r2SCAN predicts that neodymium hexaboride (space group #221) has a crystal density of 4.93 g/cc, an E_compound − E_competing phases of -94 meV atom⁻¹ and a Fermi-level density of states of 0.10 per eV per atom. When it is measured, the density is 4.93 g/cm³.
HSEsol gives MgIn₁₄TcO₂₄ (space group #2) a calculated Eg of 2.20 eV.
r2SCAN predicts that Y₂HfN₂Se₂ (space group #142) has a bulk elastic modulus of 95 GPa.
r2SCANh predicts that Co₄Mn₃CrS₈ (space group #81) has a calculated Eg of 1.12 eV.
r2SCAN predicts that Gd₈RhTa₇O₃₀(O₂) (space group #5) has a volume per atom of 12.6 Å^3/atom.
r2SCAN+rVV10 gives TlRhS₂ (space group #166) a crystal density of 7.74 g/cc, an E_compound − E_competing phases of 36 meV atom⁻¹ and a cohesive energy per atom of 4.11 eV/atom.
r2SCAN predicts that bismuth oxyselenide (space group #139) has a volume per atom of 18.6 Å^3/atom. In the lab, it shows a volume of 18.49 Å³/atom (diffraction).
r2SCAN gives Zn2(AsO4)(OH) (space group P-1) a volume per atom of 11.5 Å^3/atom. Measurements on Zn2(AsO4)(OH) (P-1) find a volume of 11.64 Å³/atom (diffraction).
r2SCAN+rVV10 predicts that Ag₇Bi₈As₉ (space group #11) has a volume per atom of 24.4 Å^3/atom.
RPBE predicts that La₄Cu₂Te₃(203̄) surface (space group #12) has a RPBE adsorption energy of H of -0.63 eV.
r2SCAN+U gives La₃CuO₆ (space group #10) a total magnetic moment per atom of 0.00 μ_B/atom.
r2SCAN gives HfMo2N4 (space group Pnnm) a heat of formation of -1.10 eV/atom.
G0W0@r2SCAN predicts that alpha-PbO2-type tin(IV) oxide (space group #60) has a calculated smallest vertical QP gap minus fundamental QP gap (G₀W₀ without e–h interaction) of 0.00 eV.
HSE06 predicts that Mg₆ZnAlSbTe₇ (space group #31) has a Nv*K* for holes (HSE06) of 1.3, a minimum effective mass of holes over all directions at the HSE06 level of 0.17 m₀, a minimum vertical separation between the two highest valence bands near the VBM (HSE06) of 0.11 eV, an assured hole Fermi surface complexity factor (HSE06) of 1.3 and an assured hole density-of-states effective mass (HSE06) of 0.46 m₀.
HSE06 predicts that Zn₂(OH)₃Cl (space group #62) has a calculated Eg of 4.81 eV.
r2SCAN predicts that TiVN (space group #119) has a maximum local moment m_max of 0.79 μ_B, a saturation magnetization of 0.08 T, an absolute value of the spin polarization at EF of 12 % and an energy advantage of parallel spin alignment over the best alternative arrangement of -11 meV per magnetic atom.